{"formula": "scandium niobate (ScNbO4)", "sg": "C2/m", "case": "(110) face, d_slab = 11.1 Å", "xc": "HSE06 hybrid DFT", "calculated minimum direct energy gap [eV]": 5.191, "expt.": "bulk ScNbO4 (monoclinic wolframite-type, P2/c): band gap 4.8 eV (powder, UV-vis diffuse reflectance)"}
{"formula": "Cu1 K2 Nb1 Se4", "sg": "Fddd", "case": "(010) face, d_slab = 10.0 Å", "xc": "HISS", "calculated minimum direct energy gap [eV]": 2.301}
{"formula": "cesium hexafluoroplatinate(IV) (Cs2PtF6)", "sg": "P-3m1", "case": "(11-20) face, d_slab = 9.3 Å", "xc": "HSE06 hybrid DFT", "calculated minimum direct energy gap [eV]": 4.449}
{"formula": "AgCuAl2Se4", "sg": "I-42m", "case": "(100) surface, 14.0 Å film", "xc": "r2SCAN meta-GGA", "calculated minimum direct energy gap [eV]": 0.916}
{"formula": "Hg1 Po1 Se2", "sg": "C2/m", "case": "two-dimensional (2D) nanosheet, 4L", "xc": "HSE06+D3", "calculated minimum direct energy gap [eV]": 1.211, "directionally averaged hole effective mass (harmonic mean) [m₀]": 0.502}
{"formula": "HfSnS3Se", "sg": "Imm2", "case": "(110) surface, 5.2 Å film", "xc": "DFT-LDA", "calculated minimum direct energy gap [eV]": 0.969}
{"formula": "Pb1 Sr3 Te4", "sg": "P4/mmm", "case": "(110) face, d_slab = 16.4 Å", "xc": "HSE06 hybrid DFT", "calculated minimum direct energy gap [eV]": 1.962}
{"formula": "Sb2 Sc1 Y1", "case": "(001)-oriented film, parent-cubic {110} orientation, thickness of about 8 Å, with replacement of the outermost antimony by arsenic", "xc": "rMS-RPBEl", "calculated minimum direct energy gap [eV]": 0.664}
{"formula": "barium metaniobate (BaNb2O6)", "sg": "C2/m", "xc": "HISS", "calculated minimum direct energy gap [eV]": 5.990, "directionally averaged hole effective mass (harmonic mean) [m₀]": 1.340, "expt.": "BaNb2O6 (C2221): band gap 3.84 eV (powder, diffuse reflectance)"}
{"formula": "Cl6 Lu1 Na3", "sg": "R-3", "xc": "HSEsol", "calculated minimum direct energy gap [eV]": 6.714}
{"formula": "Ag1 S2 Y1", "case": "(001)-oriented film, ~12 Å thick, indexed on the ordered crystal's axes", "xc": "HSE06 hybrid DFT", "calculated minimum direct energy gap [eV]": 2.808}
{"formula": "Ge1 Hf1 O3", "sg": "R3m", "case": "(11-20) face, d_slab = 8.6 Å", "xc": "HSE06 hybrid DFT", "calculated minimum direct energy gap [eV]": 4.115}